Computed values

[r2SCAN] magnesium hafnium oxide (MgHf2O5) (Cmcm): unit-cell parameter a = 3.939 Å, cell parameter along the b axis = 10.26 Å, c = 10.36 Å, theoretical density = 7.315 g cm⁻³, mean nearest-neighbour distance = 2.008 Å, shortest nearest-neighbor distance = 1.966 Å
[PBE] ordered Mg0.75Cd0.25O (C2/m): unit-cell parameter a = 10.34 Å, cell parameter along the b axis = 3.097 Å, c = 5.420 Å, theoretical density = 4.846 g cm⁻³, mean nearest-neighbour distance = 2.133 Å, lattice angle β of the conventional cell = 100.1 °
[r2SCAN] Pb2Se2SnTe (C2/m), sodium at the tin position, 1 in 5: unit-cell parameter a = 7.624 Å, cell parameter along the b axis = 13.22 Å, c = 4.419 Å, average bond length at the dopant site (6 nearest neighbors) = 3.111 Å, lattice volume change on a per-atom basis = -0.794 %
[PBEsol] ordered In0.5Ga0.5Sb (Cm): unit-cell parameter a = 6.323 Å, cell parameter along the b axis = 5.722 Å, c = 6.258 Å, theoretical density = 7.161 g cm⁻³, mean nearest-neighbour distance = 2.845 Å, lattice angle β of the conventional cell = 118.7 °
[PBEsol] sulvanite-type Cu3S4Ta, cobalt at the copper position, 1 in 12: unit-cell parameter a = 5.409 Å, average bond length at the dopant site (4 nearest neighbors) = 2.252 Å, lattice volume change on a per-atom basis = -0.269 %
[rev-vdW-DF2] WMoSe3Te (P3m1), P substituting for Te, 1 in 4: unit-cell parameter a = 3.345 Å, c = 13.18 Å, average bond length at the dopant site (3 nearest neighbors) = 2.426 Å, lattice volume change on a per-atom basis = -1.799 %
[LDA] yttrium tantalum carbide (YTaC2) (R-3m), zirconium at the tantalum position, 1 in 7: unit-cell parameter a = 3.268 Å, c = 16.54 Å, average bond length at the dopant site (6 nearest neighbors) = 2.293 Å, lattice volume change on a per-atom basis = 1.314 %
[PBEsol] 3R-AgInO2, magnesium at the silver position, 1 in 7: unit-cell parameter a = 3.286 Å, c = 18.79 Å, average bond length at the dopant site (2 nearest neighbors) = 1.924 Å, lattice volume change on a per-atom basis = 0.439 %
[PBEsol] lithium cobalt vanadium oxide (Li3Co2VO6) (C2/m): unit-cell parameter a = 14.73 Å, cell parameter along the b axis = 2.831 Å, c = 4.978 Å
[PBEsol] CO8Si3 (C2), aluminum at the silicon position (site 2 of 2), 1 in 12: unit-cell parameter a = 6.616 Å, cell parameter along the b axis = 6.616 Å, c = 6.523 Å, average bond length at the dopant site (4 nearest neighbors) = 1.747 Å, lattice volume change on a per-atom basis = 1.640 %
[PBEsol] cadmium mercury zinc sulfide (Cd2HgZnS4) (P3m1): unit-cell parameter a = 4.040 Å, c = 13.32 Å
[PBEsol] cubic BSb: unit-cell parameter a = 5.233 Å
[PBEsol] GeMoO3, 2D sheet: unit-cell parameter a = 4.816 Å, mean nearest-neighbour distance = 1.933 Å, out-of-plane distance between the outermost atoms = 4.567 Å, average nearest-neighbor distance around Mo (CN = 6) = 2.013 Å
[PBE] intermetallic Au4SnBi (R3), indium at the bismuth position, 1 in 4: unit-cell parameter a = 5.636 Å, c = 14.01 Å, average bond length at the dopant site (16 nearest neighbors) = 3.338 Å, lattice volume change on a per-atom basis = -1.122 %
[PBE] ordered In0.5Al0.5Sb (R3m): unit-cell parameter a = 4.542 Å, c = 22.26 Å
[PBEsol] MoNiP (P-62m), Co substituting for Ni, 1 in 9: unit-cell parameter a = 5.775 Å, c = 3.725 Å, average bond length at the dopant site (12 nearest neighbors) = 2.553 Å, lattice volume change on a per-atom basis = -0.142 %
[r2SCAN] CHfN3Zr3 (P3m1), phosphorus at the carbon position, 1 in 4: unit-cell parameter a = 3.222 Å, c = 11.13 Å, average bond length at the dopant site (6 nearest neighbors) = 2.449 Å, lattice volume change on a per-atom basis = 2.621 %
[PBE] Rh3IrO8 (C2/m): unit-cell parameter a = 9.067 Å, cell parameter along the b axis = 6.259 Å, c = 4.535 Å
[r2SCAN+D3(BJ)] NbSnS4 (P-3m1), Al substituting for Sn, 1 in 4: unit-cell parameter a = 3.491 Å, c = 11.49 Å, average bond length at the dopant site (6 nearest neighbors) = 2.415 Å, lattice volume change on a per-atom basis = -4.029 %
[PBE] cubic antiperovskite Ca3OSn, phosphorus at the oxygen position, 1 in 7: unit-cell parameter a = 4.927 Å, average bond length at the dopant site (6 nearest neighbors) = 2.630 Å, lattice volume change on a per-atom basis = 4.922 %
[LDA] intermetallic LiMg2Ga (Fm-3m): unit-cell parameter a = 6.530 Å [measured: a = 6.569 Å (diffraction)]
[PBE] Cd3SSeTe (P1), antimony at the tellurium position (site 1 of 2), 1 in 4: unit-cell parameter a = 4.384 Å, cell parameter along the b axis = 7.598 Å, c = 11.83 Å, average bond length at the dopant site (4 nearest neighbors) = 2.791 Å, lattice volume change on a per-atom basis = -0.403 %
[PBEsol] cubic AlLaO3 (Pm-3m): unit-cell parameter a = 3.767 Å, theoretical density = 6.643 g cm⁻³, mean nearest-neighbour distance = 2.040 Å, average nearest-neighbor distance around La (CN = 12) = 2.664 Å [measured: a = 3.79 Å (E2_1 (perovskite type)); AlLaO3 (rhombohedral perovskite, R-3c): density 6.51 g/cm³]
[LDA] hafnium zirconium titanium nitride (Hf2ZrTi2N5) (R3m), tantalum at the zirconium position, 1 in 4: unit-cell parameter a = 3.084 Å, c = 37.72 Å, average bond length at the dopant site (6 nearest neighbors) = 2.193 Å, lattice volume change on a per-atom basis = -0.657 %
[r2SCAN] aluminum niobium oxide (AlNbO4) (Pbcn), tin at the aluminum position, 1 in 8: unit-cell parameter a = 4.499 Å, cell parameter along the b axis = 11.42 Å, c = 4.797 Å, average bond length at the dopant site (6 nearest neighbors) = 2.037 Å, lattice volume change on a per-atom basis = 2.341 %
[PBE] ZrTiN2 (C2/m): unit-cell parameter a = 13.70 Å, cell parameter along the b axis = 3.132 Å, c = 6.267 Å, theoretical density = 6.362 g cm⁻³, mean nearest-neighbour distance = 2.171 Å, lattice angle β of the conventional cell = 103.3 °
[PBEsol] IrAgSi2 (Pmn21): unit-cell parameter a = 3.568 Å, cell parameter along the b axis = 5.584 Å, c = 6.068 Å
[PBE] copper scandium gallium oxide (Cu2ScGaO4) (P-3m1), zinc at the gallium position, 1 in 4: unit-cell parameter a = 3.156 Å, c = 11.49 Å, average bond length at the dopant site (6 nearest neighbors) = 2.150 Å, lattice volume change on a per-atom basis = 0.789 %
[PBE] europium germanide (EuGe2) (P6/mmm): unit-cell parameter a = 4.417 Å, c = 4.195 Å, theoretical density = 6.965 g cm⁻³, mean nearest-neighbour distance = 2.801 Å, shortest nearest-neighbor distance = 2.550 Å [measured: EuGe2 (hexagonal, EuGe2 type, P-3m1): density 6.67 g/cm³ (pycnometry)]
[PBEsol] intermetallic ScVAl2 (Pmmm): unit-cell parameter a = 2.821 Å, cell parameter along the b axis = 3.913 Å, c = 5.851 Å, theoretical density = 3.853 g cm⁻³, mean nearest-neighbour distance = 2.691 Å, shortest nearest-neighbor distance = 2.602 Å
[PBE+D3(BJ)] ZrTiSnSe6 (Cm): unit-cell parameter a = 19.50 Å, cell parameter along the b axis = 3.697 Å, c = 5.935 Å, theoretical density = 5.679 g cm⁻³, mean nearest-neighbour distance = 2.612 Å, lattice angle β of the conventional cell = 90.68 °
[r2SCAN] hafnium zirconium titanium oxide (HfZr2TiO8) (I-4), antimony at the titanium position, 1 in 4: unit-cell parameter a = 5.050 Å, c = 10.46 Å, average bond length at the dopant site (4 nearest neighbors) = 2.015 Å, lattice volume change on a per-atom basis = 1.126 %